Crystal	Space group	System	experimental value	Method	Remark	Volume per atom [Å3/atom]
CrIr7	Fm-3m	+1.5% biaxial strain in the (111) plane	-	LDA	doubtful	13.8
Na2Sc2As2O	I4/mmm	+1.2% uniaxial strain along [001]	-	SevenNet-l3i5 (machine-learned potential)	-	20.3
L12 Pt3In	Pm-3m	-	volume = 15.86 Å³/atom (diffraction)	r²SCAN	-	16.2
strontium hafnium oxide (SrHfO<sub>3</sub>)	Cmcm, orthorhombic	under uniaxial strain of +1% in the [100] direction	-	PBEsol	-	20.8
LiK<sub>2</sub>F<sub>6</sub>	P-62m, hexagonal	-	-	SevenNet-0 (machine-learned potential)	-	14.6
C2F4	P21/c	at 4 GPa	-	HSE06+D3	-	10.5
La<sub>3</sub>Te<sub>4</sub>	R-3m, rhombohedral	-	La3Te4 (I-43d): volume = 31.88 Å³/atom (diffraction)	optPBE-vdW	-	38.9
NiTeBr	R3m, rhombohedral	-	-	rVV10	-	23.6
μ-Ta<sub>7</sub>Co<sub>6</sub>	-	-	-	PBEsol	-	13.8
MoCl3	Pm-3m	at 1 GPa	MoCl3 (C2/c) at ambient pressure: volume = 22.32 Å³/atom (diffraction)	PBEsol	-	25.9
CdMn2Rh3	P4/mmm	-	-	PET-OMat-S (machine-learned potential)	-	14.9
anti-CdI2-type Ti2O	P-3m1	-	-	PBEsol	-	11.9
scandium disilicide (ScSi<sub>2</sub>)	Cmcm, orthorhombic	-	ScSi2 (P6/mmm): volume = 14.97 Å³/atom (diffraction)	LDA	-	15.8
Au2ZnIn3	Pn-3m	-	-	r²SCAN	-	22.2
CGa<sub>4</sub>Cl<sub>6</sub>O	R3m, rhombohedral	-	-	rev-vdW-DF2	-	25.3
In5GaAs6	P3m1	-	-	r²SCAN	-	27.6
NiSi2P3	Imm2	-	-	PBEsol	-	17.0
Ti<sub>5</sub>TaRu<sub>6</sub>	Cmmm, orthorhombic	-2% equibiaxial strain in (100)	-	PET-OMat-S (machine-learned potential)	-	14.5
CrCdO<sub>6</sub>I	P-31c, trigonal	-	-	PET-OMat-S (machine-learned potential)	-	12.7
Sr<sub>7</sub>Bi<sub>3</sub>O<sub>2</sub>	I4/mmm, tetragonal	-	-	r²SCAN	-	30.4
Hf<sub>2</sub>MoC<sub>2</sub>N	Imm2, orthorhombic	-	-	HSE06	-	11.4
KH<sub>2</sub>PO<sub>3</sub>Se	Cm, monoclinic	-	-	PBEsol	-	14.7
HfTi<sub>2</sub>Cr<sub>2</sub>N<sub>5</sub>	R3m, rhombohedral	R3m ordered phase, 20% dissimilar pairs	-	MACE-MPA-0 (machine-learned potential)	-	9.7
Ti<sub>6</sub>Sc<sub>2</sub>N	P-3m1, trigonal	-	-	PET-OMAD-S (machine-learned potential)	-	16.5
ordered Sn<sub>0.5</sub>Si<sub>0.5</sub>O<sub>2</sub>	P312, trigonal	P312 ordered phase, 88% dissimilar pairs	-	HSE06	-	19.6
Nb<sub>2</sub>V<sub>3</sub>Mo	R-3m, rhombohedral	-	-	PET-OMAD-S (machine-learned potential)	-	15.2
TaW6Al	P4/mmm	-	-	r²SCAN	-	16.0
InGaAsSb	P4/mmm	-	-	PET-MAD-S 1.6 (machine-learned potential)	-	23.6
Y4Ir7Pb6	Im-3m	+0.5% uniaxial strain along [001]	-	HSE06	-	20.3
RuFeIr<sub>4</sub>	Pmmm, orthorhombic	-	-	SevenNet-0 (machine-learned potential)	-	13.9
SrMoPO<sub>2</sub>	P4/mmm, tetragonal	-	-	SOGGA	-	15.3
ordered Pb<sub>2</sub>HgSe<sub>0.5</sub>Te<sub>2.5</sub>	Cm, monoclinic	-	-	PBEsol	-	36.1